Calculated properties

Sr5CaO6 (C2/m)
functional: LDA (VWN)
calculated min. direct gap: 3.277 eV

BiGaO3 (R3c), on the lattice of BiAlO3
functional: DD-RSH-CAM
calculated min. direct gap: 4.980 eV

ordered In0.2Ga0.8P (R3m), -2% uniaxial strain along [0001]
functional: PBEsol
remark: doubtful
εs: 13

CaMg3Se4 (Pm-3m)
functional: LDA
calculated Eg: 1.4 eV

ceria (CeO2) (Fm-3m), +0.5% biaxial strain in the (111) plane
functional: optPBE-vdW
calculated min. direct gap: 1.865 eV
measured: unstrained CeO2 (cubic fluorite, Fm-3m): smallest direct gap 3.27 eV (powder, UV-vis absorption)

ordered Cd0.75Hg0.25Se (P-43m)
functional: PET-MAD-S 1.6 (machine-learned potential)
mixing enthalpy with respect to F-43m CdSe and F-43m HgSe: 1.639 meV per atom

Pb2Ge2STe3 (R3m)
functional: r2SCAN
hole effective mass mh* harmonically averaged over directions: 0.404 m_0

ordered Sn0.3Si0.7 (I-4m2), -1.5% uniaxial strain along [110]
functional: HSE06
strain energy per atom: 1.643 meV per atom
tension-positive uniaxial stress: -1.433 GPa

BaAgAsSe3 (P21/m)
functional: r2SCAN+SOC
remark: doubtful: it includes the strain energy of another functional's geometry
formation energy per atom: -0.8 eV/atom

BeGeN2 (I-42d), +0.8% biaxial strain in the (100) plane
functional: r2SCAN
calculated min. direct gap: 3.835 eV
measured: unstrained BeGeN2 (Pmc21): band gap 4.9 eV (powder, diffuse reflectance)

MgZnPoTe (Cc)
functional: r2SCAN
density ρ: 5.423 g/cm3
mean nearest-neighbor separation: 2.716 Å
a-axis length: 9.069 Å
cell parameter along the b axis: 9.071 Å
length of lattice vector c: 7.784 Å
∠(a, c) of the conventional cell: 125.4 °

BaSr2Sb2 (P-3m1)
functional: LDA
formation energy per atom: -1.1 eV/atom

RhCu8 (I4/mmm)
functional: r2SCAN
a-axis length: 7.615 Å
length of lattice vector c: 3.649 Å
density ρ: 9.595 g/cm3
mean nearest-neighbor separation: 2.513 Å

W2Mo2GeSi7 (P4mm)
functional: r2SCAN
electrical resistivity at 300 K: 15 μΩ-cm

YScGaN3 (P3m1)
functional: PBEsol
Debye temperature from elastic constants: 545.6 K

Ag3AsSe4 (P-43m)
functional: SevenNet-0 (machine-learned potential)
volume per atom: 27 Å^3/atom